DFT results

Ba2SnAl (space group R3m) | TM (remark: doubtful) | electronic DOS in a window of about ±0.2 eV centered on the Fermi energy: 0.806 states/eV per atom | Fermi velocity averaged over the Fermi surface: 3.132 10⁵ m/s
Fe2Te3 (space group R-3) | MS-B86bl | magnetization M: 0.4 μB per atom
iron trigallide (space group P42/mnm) | MACE-MPA-0+D3(BJ) (machine-learned potential) | volume per atom: 15 Å3/atom [experimental value: volume = 16.12 Å³/atom (diffraction)]
V5WRu4 (space group P4/mmm) | rev-vdW-DF2 | electronic DOS in a window of about ±0.2 eV centered on the Fermi energy: 1.268 states/eV per atom